formula & space group & case & functional & calculated E$_{gap}$ [eV] & experiment \\
\hline
AgSb$_{2}$Au & Cmmm, orthorhombic & - & DFT-PBEsol & 0.00 & - \\
ordered In$_{0.5}$Ga$_{1.5}$O$_{3}$ & Cm, monoclinic & in the unit cell of InAl$_{3}$O$_{6}$ & DFT-PBE & 1.86 & In0.5Ga1.5O3 (alloy, monoclinic beta-Ga2O3 type (dominant), C2/m): band gap 4.55 eV (film) \\
Sr$_{2}$SnTiO$_{6}$ & P4/mmm, tetragonal & - & HSEsol & 3.34 & - \\
Cr3Si-type Nb$_{3}$Si & - & at 6 GPa & rSCAN & 0.00 & Nb3Si (Pm-3n) at ambient pressure: band gap 0 eV (a metal, no gap) \\
GeF2 & P212121 & - & SCAN & 4.40 & - \\
TaWSe2Te2 & P-6m2 & -0.75% biaxial strain in the (0001) plane & DFT (LDA) & 0.00 & - \\
Ti$_{3}$VNi$_{2}$Al$_{6}$ & P2/m, monoclinic & - & DFT-PBEsol & 0.00 & - \\
In$_{2}$TlGaTe$_{4}$ & I222, orthorhombic & (100) plane strained biaxially by -2.4% & MS2 & 0.00 & - \\
lanthanum copper oxysulfide & P4/nmm, tetragonal & (001) plane strained biaxially by -2% & DFT-PBEsol & 1.56 & unstrained LaCuOS (ZrCuSiAs type, P4/nmm): band gap 3.1 eV \\
chalcopyrite zinc silicon arsenide & - & - & mBJ & 1.77 & band gap 1.7 eV \\
Zn$_{2}$GeTe$_{3}$ & P3m1, trigonal & - & DFT-r2SCAN & 0.93 & - \\
PbCdSe$_{2}$ & R$\bar{3}$m, rhombohedral & - & DFT (LDA) & 0.34 & - \\
NiCl2 & - & sheet & DFT-PBE & 1.12 & - \\
Ag2CuAl2 & I4/mmm & - & DFT-PBE & 0.00 & - \\
wurtzite gallium antimonide & P6$_{3}$mc, hexagonal & +1.2% [11$\bar{2}$0] uniaxial strain & DFT-PBEsol & 0.00 & GaSb (P63mc): band gap 0.84 eV (nanostructure, monochromated valence EELS onset) \\
Ca2TiMoO6 (calcium titanium molybdenum oxide) & I4/m & - & DFT-PBE & 0.00 & - \\
ZrReSi & P$\bar{6}$2m, hexagonal & - & DFT-PBEsol & 0.00 & - \\
In$_{4}$Ga$_{2}$P$_{3}$As$_{3}$ & Cm, monoclinic & - & DFT-PBEsol & 0.15 & - \\
SnPb$_{2}$SeTe$_{2}$ & P$\bar{3}$m1, trigonal & - & PBE0 & 1.03 & - \\
ordered Ge$_{0.2}$Si$_{0.8}$ & R$\bar{3}$m, rhombohedral & - & DFT-PBE & 0.57 & Ge0.2Si0.8 (alloy, amorphous): optical gap 1.62 eV (film, hydrogenated (a-Si1-xGex:H), glow discharge) \\
Li4NbO4 & I4/m & +3% biaxial strain in the (001) plane & DFT-PBEsol & 0.00 & - \\
LiBaAs & P-6m2 & +1.2% biaxial strain in the (0001) plane & GW (G₀W₀@PBEsol) & 1.03 & - \\
Na$_{2}$AuInP$_{2}$ & P$\bar{4}$m2, tetragonal & - & HSE03 & 0.00 & - \\
lutetium oxide & R$\bar{3}$c, rhombohedral & - & HSE06@PBE & 6.24 & Lu2O3 (Ia-3): band gap 5.79 eV (optical spectra) \\